DFT results

YNbO4 (Cmmm) by PW91 => theoretical smallest direct gap 2.442 eV; vs measured: YNbO4 (C2/c): band gap = 4.4 eV (transmittance)